Computed values

crystal & space group & case & functional & V/N [Å^3/atom] & experiment \\
\hline
zinc-blende ZnS & F4̄3m, No. 216 & +3% biaxial strain parallel to (001) & PET-OMat-S (machine-learned potential) & 20.7 & unstrained ZnS (F-43m): volume 19.84 Å³/atom (diffraction) \\
rhombohedral Ca₂N (dicalcium nitride) & R3̄m, No. 166 & - & MACE-MPA-0 (machine-learned potential) & 23.5 & volume 24.02 Å³/atom (298 K, diffraction) \\